- C2H6O6 in P21/c, at 6 GPa: PET-MAD-S 1.6+D3(BJ) (machine-learned potential) lowest zone-center optical phonon frequency (negative if imaginary) 72.23 cm^-1
- hexagonal ScNiGa in P-62m, no. 189: SevenNet-l3i5 (machine-learned potential) lowest zone-center optical phonon frequency (negative if imaginary) 82.14 cm^-1
- Ta4TiC5 in R-3m: HSE06 electronic density of states near the Fermi level (within about 0.2 eV) 0.237 states/eV per atom
- WS2, sheet, -1% biaxial strain in its plane: LDA calculated direct band gap 1.920 eV
- tetragonal MgSc2Fe in P4/mmm, no. 123: SevenNet-0 (machine-learned potential) lowest zone-center optical phonon frequency (negative if imaginary) 46.16 cm^-1
- rhombohedral SrSc2FeO6 in R-3, no. 148: r2SCAN+SOC highest spin magnetic moment among all atomic sites 1.861 μB, maximum on-site orbital magnetic moment (absolute value) 0.004 μB
- CaAl2S4 in I422: HSE06 electron effective mass 0.45 m_0
- Cs2SiH6 in Fm-3m, +1% uniaxial strain along [001]: HSE06 calculated direct band gap 3.760 eV, strain energy 0.083 meV per atom, uniaxial tensile stress (negative in compression) 0.205 GPa
- orthorhombic AgCNS: LDA hole effective mass m_h* harmonically averaged over directions 0.925 m_0
- anatase TiO2 in I41/amd, -1.5% uniaxial strain along [100], other dimensions held: revM06 calculated band-gap energy 5.88 eV; vs experiment: unstrained TiO2 (anatase, I41/amd): band gap = 3.2 eV (bulk)
- tetragonal Hf5Bi4 in I4/m, no. 87: MS0 (remark: doubtful: it includes the strain energy of another functional's geometry) ΔE_f -0.21 eV atom⁻¹
- tetragonal NICl6 in P-421m, no. 113: rev-vdW-DF2 cell volume per atom 28.7 A^3/atom
- trigonal Ba2CoZnO2S2 in P3m1, no. 156: HSE06 density 4.802 g/cm^3, nearest-neighbor distance averaged over all atoms 2.183 Å, a 4.062 Å, unit-cell edge length c 11.98 Å
- rhombohedral PbGe3Te4 in R-3m, no. 166: LDA (remark: doubtful: it includes the strain energy of another functional's geometry) ΔE_f -0.15 eV atom⁻¹
- VNi8 in I4/mmm: PET-OMat-S (machine-learned potential) elastic stiffness constant C44 134.3 GPa, ν (Hill average) 0.303, polycrystalline P-wave velocity 6.093 km/s, shear sound speed (polycrystalline) 3.239 km/s, elastic-constant Debye temperature T_D 485.9 K
- cubic Cs2NpBr6 in Fm-3m, no. 225: MACE-MPA-0 (machine-learned potential) (remark: not the ground state) Voigt–Reuss–Hill shear modulus 6.28 GPa, aggregate Young's modulus Y (VRH) 15.66 GPa, elastic stiffness constant C11 19.76 GPa, elastic stiffness constant C12 5.62 GPa, elastic stiffness constant C44 5.79 GPa, ν (Hill average) 0.247
- TaNb2Ru8Co in Cm, -1.5% biaxial strain in the (001) plane, other dimensions held: PBEsol electronic density of states near the Fermi level (within about 0.4 eV) 1.077 states/eV per atom, strain energy 15.29 meV per atom, mean in-plane stress σ_∥ (positive = tensile) -11.72 GPa
- orthorhombic CaIrNi in Imma, no. 74: PBEsol electronic density of states near the Fermi level (within about 0.2 eV) 0.698 states/eV per atom
- ThNF in R-3m: r2SCAN hole effective mass m_h* harmonically averaged over directions 1.092 m_0, Voigt–Reuss–Hill shear modulus 66.92 GPa, aggregate Young's modulus Y (VRH) 174.3 GPa, elastic stiffness constant C11 248.0 GPa, elastic stiffness constant C12 114.8 GPa
- Au4Ag2Li3 in C2/m, on the lattice of Au4Cu2Li3: PBEsol electronic density of states near the Fermi level (within about 0.2 eV) 0.237 states/eV per atom
- cubic ScPtCuZn in F-43m, no. 216: r2SCAN electronic density of states near the Fermi level (within about 0.2 eV) 0.471 states/eV per atom, average Fermi velocity 6.755 10⁵ m/s
- RuNiSi in P4/nmm: HSE06 calculated band-gap energy 0.00 eV
- monoclinic Cs2TiF2I4 in C2/m, no. 12, using the Cs2TiF2Br4 cell parameters: PBEsol strong-absorption edge at α = 10 × 10⁴ cm⁻¹ 0.788 eV, reflectivity at 589 nm 14.89 %, real refractive index (589 nm) 2.241, absorption index k at 589 nm 0.166, real refractive index (193 nm) 2.140, absorption index k at 193 nm 0.968
- cubic Ta3TiRh4Cu16 in P-43m, no. 215, at 2 GPa: r2SCAN cell volume per atom 12.5 A^3/atom
- triclinic C18H4Cl4N4S4 in P-1, no. 2, at 0.5 GPa: HSE06+D3 cell volume per atom 13.6 A^3/atom; vs experiment: C18H4Cl4N4S4 (P-1) at ambient pressure: volume = 13.47 Å³/atom (93 K, diffraction)
- W2Ti in Cmcm: PET-MAD-S 1.6 (machine-learned potential) cell volume per atom 16.1 A^3/atom
- tetragonal NpNi2Si2 in I4/mmm, no. 139, under biaxial strain of +2.25% in the (110) plane, other dimensions fixed: PBEsol calculated band-gap energy 0.00 eV
- ZrS2Br2 in C2/m: PET-OMAD-S+D3(BJ) (machine-learned potential) compression modulus 27 GPa
- monoclinic Mg2CdSn3O6 in Cm, no. 8: r2SCAN cell volume per atom 17.4 A^3/atom
- Ba4C2N4Br2ICl in P1: PBEsol electron effective mass 0.46 m_0
- orthorhombic Li3CuI4 in Amm2, no. 38: DSH calculated band-gap energy 5.55 eV
- hexagonal MoGa2 in P6222, no. 180, -1.5% equibiaxial strain in (0001): r2SCAN perpendicular strain ε_⊥ along the (0001) normal 0.480 %